DFT results

1. TaCu₂In (Fm3̄m), +2% biaxial strain parallel to (110): DFT-r2SCAN volume 15.6 Å³/atom
2. Ba₂Sn₃O₈ (C2/m), -1.5% biaxial strain parallel to (001): HISS volume 15.6 Å³/atom
3. D019 Fe₃Sn, +2.4% biaxial strain parallel to (0001): DFT-HSE06 volume 15.3 Å³/atom [observed: unstrained Fe3Sn (P63/mmc): volume 13.98 Å³/atom (diffraction)]
4. CaIn2B2O7 (R32), at 2 GPa: DFT-PBEsol volume 15.4 Å³/atom